When a (100)-cut slab of GaAl2As3 (around 10 Å thick, {110} surface in the parent cubic setting) is calculated with r²SCAN, the calculated smallest direct gap is 1.533 eV.

We ran PBE0@PBE on a sheet of CdSnS2 [R3m] (1 layer) and found that its calculated smallest direct gap is 2.382 eV.

Measurements on bulk CdS (sphalerite, F-43m) find a band gap of 2.42 eV (298 K). We ran GGA-PBEsol on the (110) facet of hawleyite (cadmium sulfide) (slab thickness = 8.2 Å) and found that its calculated smallest direct gap is 1.666 eV.

When bulk Sc2O3 (cubic, Ia-3) is measured, the band gap is 6.0 eV. When the (100) facet of scandium oxide (Sc2O3) [C2/m, no. 12] (slab thickness = 22.5 Å) is calculated with HSE, the calculated smallest direct gap is 5.539 eV.

Measurements on bulk HfO2 (monoclinic, P21/c) find a smallest direct gap of 5.61 eV (powder, 300 K, diffuse reflectance). When the (100) facet of hafnium oxide (HfO2) [Pca2_1, no. 29] (slab thickness = 10.5 Å) is calculated with HSE06@PBE, the calculated smallest direct gap is 5.951 eV.

We ran r2SCAN+D3(BJ)-ATM on the (100) facet of KNa2AsO4 [I-42m, no. 121] (slab thickness = 8.6 Å) and found that its calculated smallest direct gap is 3.872 eV.

In the lab, bulk ThOSe (P4/nmm) shows a band gap of 1.65 eV (single crystal, single-crystal optical absorption). We ran GGA-PBEsol on the (100) surface of ThOSe [P4/nmm] (4.0 Å film) and found that its calculated smallest direct gap is 2.963 eV.

Experiment gives Y2O3 (cubic, Ia-3) a band gap of 5.6 eV. When A-type yttrium oxide is calculated with HSE06@PBE, the calculated smallest direct gap is 6.069 eV.

Experiment gives bulk SnO (P4/nmm) a smallest direct gap of 2.27 eV. When a 2D slab of α-tin monoxide (4L) is calculated with r2SCAN+rVV10, the calculated smallest direct gap is 2.011 eV.

We ran HSE06@PBE on the (100) surface of InAl2Sb3 [Imm2] (8.9 Å film) and found that its calculated smallest direct gap is 1.548 eV.

When a sheet of W2SeTe3 [C2/m] (2 layers) is calculated with HSE06@PBE, the calculated smallest direct gap is 1.532 eV.

Experiment gives bulk LiNbO3 (R3c) a smallest direct gap of 4.0 eV (single crystal, 298 K, direct transition). We ran HSE06@PBE on the (11-20) facet of trigonal lithium niobate (slab thickness = 5.2 Å) and found that its calculated smallest direct gap is 5.466 eV.

When the (11-20) facet of PbSnSSe [R3m, no. 160] (slab thickness = 6.4 Å) is calculated with GGA-PBE, the calculated smallest direct gap is 0.860 eV.

When a 2D slab of ordered In0.5Ga0.5S0.75Te0.25 [Cm, no. 8] (2L) is calculated with HSE06@PBE, the calculated smallest direct gap is 1.744 eV.

Measurements on PbS (Fm-3m) find a smallest direct gap of 0.41 eV (rocksalt, 300 K, direct). We ran r2SCAN+rVV10 on galena (PbS) [Fm-3m] and found that its calculated smallest direct gap is 0.501 eV.

In the lab, GeSe (Pnma) shows a smallest direct gap of 1.52 eV (nanostructure, 4 layers, diffuse reflectance). We ran LDA (VWN) on a 2D slab of rhombohedral germanium selenide (2L) and found that its calculated smallest direct gap is 1.359 eV.

We ran PBE0@PBE on dicesium trisulfide (Cs2S3) [Cmc2_1, no. 36] and found that its calculated smallest direct gap is 3.195 eV.

When the (010) facet of YSc2N3 [C2/m, no. 12] (slab thickness = 9.9 Å) is calculated with PBE0, the calculated smallest direct gap is 2.379 eV.

We ran LDA (VWN) on a 2D slab of 1T-hafnium disulfide (3L) and found that its calculated smallest direct gap is 1.756 eV.

When MgF2 (P42/mnm) is measured, the band gap is 12.4 eV (reflectance). We ran TPSS on rutile magnesium fluoride and found that its calculated smallest direct gap is 7.170 eV.

When the (11-20) facet of InAl2P3 [P3m1, no. 156] (slab thickness = 4.0 Å) is calculated with HSEsol, the calculated smallest direct gap is 2.955 eV.

When O1-nickel dioxide [P-3m1, no. 164] is calculated with HSE, the calculated smallest direct gap is 2.420 eV.

We ran PBE+D3(BJ) on the (100) facet of ordered Sn0.5Si0.5 [Pmma, no. 51] (H-terminated 10.5 Å slab) and found that its calculated smallest direct gap is 1.020 eV.

We ran rev-vdW-DF2 on a 2D slab of Sn2BiSb3Te8 [Pm, no. 6] (2L) and found that its calculated smallest direct gap is 0.381 eV.

Experimentally, bulk Te (hexagonal, P3121) has a band gap of 0.34 eV. When the (0001) surface of trigonal Te [P3121] (6.0 Å film) is calculated with GGA-PBE, the calculated smallest direct gap is 0.867 eV.

We ran HSE06@PBE on the (10-10) facet of MgCd2Se3 [P6_3mc, no. 186] (slab thickness = 3.8 Å) and found that its calculated smallest direct gap is 2.836 eV.

When the (100) surface of TaVO5 [Pmn21] (3.8 Å film) is calculated with HSEsol, the calculated smallest direct gap is 3.714 eV.

We ran GGA-PBEsol on the (11-20) facet of B2NP [P3m1, no. 156] (slab thickness = 5.8 Å) and found that its calculated smallest direct gap is 1.033 eV.

Measurements on AlN (F-43m) find a smallest direct gap of 5.93 eV (film, spectroscopic ellipsometry). When AlN [F-43m] is calculated with HSE, the calculated smallest direct gap is 5.288 eV.

When orthorhombic CsAgCl2 is calculated with HSE06@PBE, the calculated smallest direct gap is 4.103 eV.

Experimentally, PbI2 (R-3m) has a band gap of 2.98 eV (film, 1 layer, scanning tunnelling spectroscopy). When a sheet of PbI2 [Cmce] (2 layers) is calculated with HSE06@PBE, the calculated smallest direct gap is 3.167 eV.

When CuBS2 (I-42d) is measured, the band gap is 3.61 eV (powder, UV-Vis diffuse reflectance). We ran GGA-PBE on chalcopyrite CuBS2 and found that its calculated smallest direct gap is 1.744 eV.